First-principles data

rSCAN gives monoclinic Ge2SeSn2Te3 (Pm, No. 6) (remark: doubtful: it includes the strain energy of another functional's geometry) a formation energy of -0.15 eV per atom.

PET-OMat-S (machine-learned potential) predicts that tetragonal AlGa3 (I4/mmm, No. 139) (at 16 GPa) has a lowest q = 0 optical phonon frequency ν_opt (minus sign if imaginary) of 107.2 cm^-1.

GGA-PBE gives orthorhombic MgNiZn (Imma, No. 74) (at 9 GPa) an electronic density of states near the Fermi level (within about 0.2 eV) of 0.415 states/eV per atom.

GGA-PBEsol gives orthorhombic Cd2MgSe4Zn (Amm2, No. 38) (remark: without LO-TO splitting) an ω_max(Γ) of 294 cm^-1.

r²SCAN gives cubic K2NaAlF6 (dipotassium sodium hexafluoroaluminate) (Fm-3m, No. 225) (+2% biaxial strain in the (111) plane, other dimensions held) (remark: doubtful) a hole conductivity effective mass (directional harmonic mean) of 3.948 mₑ.

PBEsol0 predicts that MgNi2O3 (P-3m1) has a net magnetic moment μ of 0.67 μ_B/atom.

PET-OMat-S (machine-learned potential) predicts that Ga3AlSb2As2 (P3m1) has a volume of 27.0 Å³/atom.

EAM (force field) gives tetragonal FeNiPt2 (P4/mmm, No. 123) (-2% uniaxial strain along [001]) a volume of 12.7 Å³/atom.

DFT-LDA predicts that monoclinic Ge3N8Sn3 (Pm, No. 6) has a volume of 13.8 Å³/atom.

GGA-PBE gives monoclinic InN4ScY2 (C2/m, No. 12) (remark: without LO-TO splitting) an ω_max(Γ) of 554 cm^-1.

GFN1-xTB (tight binding) predicts that SnSi3CGe3 (Cm) (-1.5% biaxial strain in the (010) plane) has a volume of 20.0 Å³/atom.

PET-OMAD-S (machine-learned potential) gives monoclinic Ge4N8SiSn (C2/m, No. 12) (+1.2% biaxial strain in the (010) plane) a volume of 10.4 Å³/atom.

GGA-PBEsol gives rhombohedral AlB5N6 (R3, No. 146) (at 4 GPa) a relative volume variation of -1.164 %.

PET-OMat-S (machine-learned potential) predicts that sperrylite (platinum diarsenide) (remark: without LO-TO splitting) has an ω_max(Γ) of 278 cm^-1.

CHGNet 0.3.0 (machine-learned potential) gives monoclinic CoRu3Si4 (Pm, No. 6) (+1.5% uniaxial strain along [100]) a volume of 13.1 Å³/atom.

GGA-PBE gives cubic Al13Cr4Si4 (F-43m, No. 216) a volume of 15.4 Å³/atom.

GGA-PBE predicts that Ti6AlSiC4 (P-6m2) (-1% uniaxial strain along [1-100]) has an average lateral strain of 0.203 %.

GGA-PBEsol predicts that trigonal Al2In2N6ScY (P3m1, No. 156) (+0.5% uniaxial strain along [0001]) has an effective mass of electrons of 0.51 mₑ.

SevenNet-l3i5 (machine-learned potential) gives rhombohedral C8NbSi7 (R3m, No. 160) an incompressibility of 197 GPa.

r²SCAN+D3(BJ) predicts that tetragonal AuI (gold(I) iodide) (P42/ncm, No. 138) has a Hill shear modulus of 7.03 GPa, an E_Hill of 18.38 GPa, an elastic tensor component C11 of 26.24 GPa, an elastic tensor component C12 of 8.71 GPa and an elastic tensor component C13 of 12.17 GPa.

r²SCAN gives cubic perovskite sodium niobate a cell length a of 3.946 Å, a mass per unit volume of 4.428 g/cm3, an average nearest-neighbor distance of 2.137 Å and a smallest separation between any niobium atom and another atom of 1.973 Å. Experiment gives NaNbO3 (Pm-3m) a = 3.91 Å (cubic, powder, HR-TEM). Experiment gives NaNbO3 (perovskite type) a density of 4.556 g/cm³ (X-ray cell volume).

MACE-MPA-0 (machine-learned potential) gives orthorhombic MoO9W2 (Cmmm, No. 65) (+1% biaxial strain in the (001) plane, other dimensions held) a strain energy of 3.951 meV atom⁻¹ and a mean biaxial stress (tension positive) of 3.967 GPa.

HSE03 predicts that CdHgS2 (P3m1) (-2% uniaxial strain along [11-20]) has a calculated Eg of 0.88 eV.

rev-vdW-DF2 predicts that AlB3N2As2 (Pmm2) has a cell length a of 3.165 Å, a lattice parameter b of 6.302 Å, a unit-cell parameter c of 5.501 Å, a mass per unit volume of 3.591 g/cm3 and an average nearest-neighbor distance of 1.635 Å.

GGA-PBE predicts that InSb (indium antimonide) (at 4 GPa) has a cell length a of 6.449 Å, a mass per unit volume of 5.859 g/cm3, an average nearest-neighbor distance of 2.792 Å, a d_min(In–first shell) of 2.792 Å, a maximum first-shell bond length around indium of 2.792 Å and a relative volume variation of -8.400 %. In the lab, InSb (cubic, F-43m) at ambient pressure shows a density of 5.78 g/cm³. In the lab, InSb (zincblende, F-43m) at ambient pressure shows a = 6.479 Å.

GFN1-xTB (tight binding) gives wurtzite AlAs (P63mc) (+3% biaxial strain in the (0001) plane) a strain energy of 15.77 meV atom⁻¹ and a mean biaxial stress (tension positive) of 3.667 GPa.

DFT-LDA gives AlN (aluminum nitride) an elastic tensor component C33 of 369.9 GPa, an elastic tensor component C44 of 115.2 GPa, a Poisson's ratio (Hill) of 0.255, an estimated Vickers hardness (empirical correlation) of 18.69 GPa, a vL (polycrystal) of 10.65 km/s and a transverse acoustic velocity vT in polycrystalline form of 6.112 km/s. Experiment gives it a C33 of 389 GPa (wurtzite, 298 K), a C44 of 118 GPa, a Poisson's ratio of 0.25 (hexagonal, ceramic), a Vickers hardness of 12 GPa (ceramic, hot-pressed), a longitudinal speed of sound of 11 km/s and a transverse speed of sound of 6.396 km/s (single crystal, average of measured single-crystal elastic constants).

GGA-PBEsol predicts that MnFe2PdNi2 (Cm) (+2.4% biaxial strain in the (001) plane, other dimensions held) (remark: doubtful) has a strain energy of 16.29 meV atom⁻¹.

rSCAN predicts that Au (Im-3m) (remark: doubtful) has an electronic density of states near the Fermi level (within about 0.2 eV) of 0.272 states/eV per atom.

HSE gives a 2D sheet of MoSe2 (molybdenum diselenide) (+1.5% biaxial strain in its plane) an electron affinity of 4.08 eV.

SCAN gives trigonal MoPtSe3Te (P3m1, No. 156) an electronic density of states near the Fermi level (within about 0.2 eV) of 0.405 states/eV per atom.

r²SCAN predicts that orthorhombic TiSiO4 (titanium orthosilicate) (Cmmm, No. 65) has a hole conductivity effective mass (directional harmonic mean) of 1.760 mₑ, a Hill shear modulus of 161.1 GPa and an E_Hill of 402.8 GPa.